First-principles data

WTi2V2C5 (R3m), +2.4% biaxial strain in the (0001) plane, other dimensions held | GGA-PBE | mean nearest-neighbor separation 2.160 Å | shortest C–X distance (X in the first shell) 2.106 Å | first-shell C bond distance (max.) 2.202 Å
trigonal Cd2BiAsSe6 (P31m, No. 157), same cell size and shape as Cd2BiAsTe6 | GGA-PBE | calculated bandgap 0.0 eV
tetragonal ZrTi3NbN5 (I4mm, No. 107), biaxially strained by +2.4% in the (001) plane | rev-vdW-DF2 | V/N 11 Å³ per atom
orthorhombic tridymite (SiO2) (C2221), +2% uniaxial strain along [010] | LDA | calculated smallest direct gap 5.816 eV [observed: unstrained SiO2 (P42/mnm): optical gap 8.75 eV (single crystal, 290 K, optical absorption threshold)]
RuCuAl4 (P4/mmm) | GGA-PBE | V/N 17 Å³ per atom
tetragonal SrMn2B2O6 (I-42m, No. 121) | PBE+U | maximum local spin moment 4.590 μB
trigonal ordered Ga0.75Al0.25As (P3m1, No. 156), under uniaxial strain of -0.75% in the [0001] direction | GFN1-xTB (tight binding) | E_strained − E_unstrained 0.428 meV per atom | longitudinal stress in uniaxial tension (+) or compression (−) -0.788 GPa
TiNbSi4 (F222), +1.5% uniaxial strain along [001] | GGA-PBEsol | electronic density of states near the Fermi level (within about 0.2 eV) 0.270 states/eV per atom | longitudinal stress in uniaxial tension (+) or compression (−) 5.883 GPa
hexagonal NbP (P-6m2, No. 187) | r²SCAN | longitudinal wave velocity of the polycrystalline aggregate 7.393 km/s | transverse acoustic velocity vT in polycrystalline form 4.308 km/s | Debye temperature from elastic constants 564.9 K
cubic Ti4Co7Ge6 (Im-3m, No. 229) | GGA-PBE | V/N 13 Å³ per atom
monoclinic GeSi2O6 (C2, No. 5) | r²SCAN | me* 0.53 mₑ
vacancy-ordered double perovskite Rb2TeCl6 (Fm-3m, No. 225), biaxially strained by -1.2% in the (001) plane | LDA | E_strained − E_unstrained 1.419 meV per atom | mean in-plane stress σ∥ (positive = tensile) -0.451 GPa
trigonal WCrAl10 (P312, No. 149) | SevenNet-l3i5 (machine-learned potential) (remark: without LO-TO splitting) | maximum zone-center phonon frequency (no LO-TO splitting) 362 cm-1
rhombohedral Sn2Ge2SSe3 (R-3m, No. 166) | PET-MAD-S 1.6 (machine-learned potential) | ΔHf -0.3 eV per atom
cubic K2SeBr6 (Fm-3m, No. 225), under uniaxial strain of -1% in the [110] direction | r²SCAN (remark: doubtful) | me* 0.36 mₑ
rhombohedral Cs4HfGeCl12 (R-3m, No. 166) | GGA-PBEsol (remark: doubtful) | harmonic mean of the directional hole effective masses 2.299 mₑ
Ba2ZrTiO6 (P4mm), +3% biaxial strain in the (110) plane, other dimensions held | rigid-ion Morse (force field) (remark: doubtful) | E_strained − E_unstrained 29.21 meV per atom | mean in-plane stress σ∥ (positive = tensile) 10.44 GPa
alpha-MoSi2 (I4/mmm), -2% biaxial strain in the (110) plane | GGA-PBE | electronic density of states near the Fermi level (within about 0.2 eV) 0.080 states/eV per atom | E_strained − E_unstrained 19.41 meV per atom | mean in-plane stress σ∥ (positive = tensile) -11.89 GPa
orthorhombic TaNb2C3 (Immm, No. 71), shear strain of +1.5% between the [010] and [100] directions | PET-OMat-S (machine-learned potential) | E_strained − E_unstrained 1.020 meV per atom | σ_shear 1.958 GPa
MoN (F-43m) | GGA-PBEsol | V/N 12 Å³ per atom [observed: MoN (P63mc): volume 10.01 Å³/atom (diffraction)]
orthorhombic Ba2YInSe5 (Cmc2_1, No. 36), biaxially strained by +0.5% in the (001) plane | GGA-PBEsol | harmonic mean of the directional hole effective masses 0.447 mₑ | E_strained − E_unstrained 0.252 meV per atom | mean in-plane stress σ∥ (positive = tensile) 0.307 GPa
hexagonal ZrRuP | PET-OMat-S (machine-learned potential) | V/N 15 Å³ per atom
zircon-type ScAsO4 | GGA-PBEsol | V/N 12 Å³ per atom
tetragonal MnOsAl4 (P4/mmm, No. 123) | GGA-PBE | maximum local spin moment 1.890 μB